Simulation summary

According to r²SCAN, V$_{47}$ZrN$_{24}$ in Cm has a heat of formation of -1.09 eV per atom.
At the HSE level, MgPb$_{2}$O$_{5}$ in Cmcm shows a heat of formation of -1.24 eV per atom.
At the r2SCAN+rVV10 level, ZrBi$_{24}$Sb$_{7}$Te$_{48}$ in Cm shows a heat of formation of -0.21 eV per atom.
According to r²SCAN, WRh$_{15}$Co$_{8}$S$_{32}$ in R-3m has a heat of formation of -0.59 eV per atom.
At the HSE level, Sc$_{7}$La$_{8}$SbO$_{24}$ in P-1 shows a heat of formation of -3.47 eV per atom.
At the GGA-PBEsol level, LaZn3Si in I4mm shows a heat of formation of -0.48 eV per atom.
At the r²SCAN level, MoTa$_{5}$ in P4/mmm shows a heat of formation of -0.07 eV per atom.
At the r²SCAN level, TaAl$_{3}$LaSr$_{3}$O$_{12}$ in Amm2 shows a heat of formation of -3.27 eV per atom.
At the r²SCAN level, SrSmAlO4 in I4mm shows a heat of formation of -3.44 eV per atom.
According to r²SCAN, WZr$_{3}$N$_{6}$ in Cmc2$_{1}$ has a heat of formation of -1.42 eV per atom.
At the r²SCAN level, Al$_{3}$Sc$_{9}$N$_{2}$ in P4/mmm shows a heat of formation of -0.92 eV per atom.
According to r²SCAN, Ba4CeTiO8 in Cmmm has a heat of formation of -3.25 eV per atom.
According to r²SCAN, InMg$_{2}$AgSe$_{4}$ in Cm has a heat of formation of -0.98 eV per atom.
According to r²SCAN, RuBe$_{8}$Zn$_{7}$S$_{16}$ in P1 has a heat of formation of -0.95 eV per atom.
According to r²SCAN, sodalite-type Al$_{6}$Ca$_{4}$O$_{12}$Te has a heat of formation of -3.21 eV per atom.
According to HSE, Sc$_{4}$Sr$_{3}$O$_{9}$ in R3 has a heat of formation of -3.36 eV per atom.
At the r2SCAN+rVV10 level, BiGdTe$_{3}$ in R3m shows a heat of formation of -0.93 eV per atom.
At the r²SCAN level, Zn$_{2}$Ge$_{3}$O$_{8}$ in P4$_{3}$32 shows a heat of formation of -1.78 eV per atom.
According to r²SCAN, CrTe$_{5}$ in P2/m has a heat of formation of -0.13 eV per atom.
At the r²SCAN level, RhHf$_{2}$ in I4/mmm shows a heat of formation of -0.66 eV per atom. Experimentally, RhHf2 (Fd-3m) has a formation enthalpy of -201 kJ/mol, or -0.693 eV per atom (give or take 0.016).
According to HSE, MgZnSnO4 in P4122 has a heat of formation of -1.99 eV per atom.
According to r2SCAN+U, CuVO3 in C2/c has a heat of formation of -1.77 eV per atom.
At the r²SCAN level, Sc17Mo3ReO36 in P1 shows a heat of formation of -3.37 eV per atom.
According to HSEsol, Ni$_{3}$Mg$_{2}$O$_{8}$ in C2/m has a heat of formation of -1.46 eV per atom.